Computed values

r²SCAN+rVV10 run on rhombohedral potassium cadmium trichloride (space group R-3, #148) finished: formation energy per atom = -1.8 eV/atom; vs observed: KCdCl3 (Pnma): formation enthalpy = -844.7 kJ/mol (298 K, quoted from Glushko's handbook)
r2SCAN run on cubic N3 Sc1 Ti3 (space group Pm-3m, #221) finished: formation energy per atom = -1.7 eV/atom